DFT results

PET-OMat-S (machine-learned potential) gives monoclinic IrMn (space group C2/m) ((001)-plane biaxial strain: +0.75%) a volume per atom of 13.6 Å3/atom. When unstrained IrMn (P4/mmm) is measured, the volume is 13.53 Å³/atom (diffraction).
PET-MAD-S 1.6 (machine-learned potential) predicts that defect chalcopyrite Al2CdS4 ((110)-plane biaxial strain: -1.2%) has a volume per atom of 22.4 Å3/atom. Experiment gives unstrained Al2CdS4 (I-4) a volume of 22.82 Å³/atom (diffraction).